DFT results

Calculations on the (10-11) surface of Li3Al2 (R-3m) (11.1 Å film) with PBEsol yield a surface energy of 0.93 J m⁻².
With LDA, we obtain for the (001) facet of scandium aluminate (ScAlO$_{3}$) (C2/m, monoclinic) (19.2 Å film) a theoretical bandgap of 3.67 eV.
With revTPSS, we obtain for a neutral Tl vacancy in Pd5TlAs (P4/mmm) (28-atom cell, from the pure elements) (remark: doubtful: it includes the strain energy of another functional's geometry) an energy of formation of 3.21 eV.
Calculations on the (10$\bar{1}$0) facet of Cs$_{5}$RbCl$_{6}$ (P$\bar{3}$m1, trigonal) (4.2 Å film) with HSE06@PBE yield a theoretical bandgap of 4.79 eV.
Calculations on BaSrHfTiO6 (I-4) with PBE0 yield a theoretical bandgap of 4.83 eV.
With PBE, we obtain for the (0001) facet of hcp titanium (4.6 Å film) a density of states within about 0.2 eV of the Fermi energy of 1.983 states/eV per atom.
In the lab, MnTiO3 (R-3) shows a volume of 10.89 Å³/atom (diffraction). With r2SCAN, we obtain for manganese titanate-II (remark: not the ground state) an atomic volume of 10.7 Å³ per atom.
With PET-OMAD-S (machine-learned potential), we obtain for a sheet of SnHgS2 (R3m) (1 layer) (remark: doubtful: it includes the strain energy of another functional's geometry) an E$_{f}$ of -0.10 eV atom⁻¹.
Calculations on Sc$_\text{Hf}$ in hafnium carbide (HfC) (I4/mmm, tetragonal) (under +0.5% of biaxial strain in the (001) plane, 25% Sc) with PBE yield a density of states within about 0.4 eV of the Fermi energy of 0.273 states/eV per atom.
With MACE-MPA-0+D3(BJ) (machine-learned potential), we obtain for the (11$\bar{2}$0) facet of InGaP$_{2}$ (P3m1, trigonal) (6.0 Å film) a surface energy of 0.75 J m⁻².
With r2SCAN, we obtain for a neutral S interstitial in rock-salt CdS (Fm-3m) (32-atom cell) a largest displacement of a host atom of 0.965 Å.
With PBE, we obtain for TiCoCu$_{2}$ (Pmmm, orthorhombic) an atomic volume of 12.5 Å³ per atom.
With PBE, we obtain for TaSiC$_{2}$ (P$\bar{4}$m2, tetragonal) a ρ$_{calc}$ of 7.726 g cm⁻³, an average nearest-neighbor distance of 1.978 Å, a mean bond length at the Si site for 4-fold coordination of 1.942 Å and a mean bond length at the Ta site for 4-fold coordination of 2.087 Å.
With PBE, we obtain for the (010) facet of PtPdGe$_{2}$ (Pmn2$_{1}$, orthorhombic) (11.4 Å film) an electron work function of 4.42 eV.
With PBEsol, we obtain for the (11$\bar{2}$0) facet of GaAlNP (P3m1, trigonal) (6.9 Å film) an ionization energy of 5.27 eV.
With PBE+D3(BJ), we obtain for HfZr$_{3}$Se$_{8}$ (P$\bar{3}$m1, trigonal) an atomic volume of 24.3 Å³ per atom.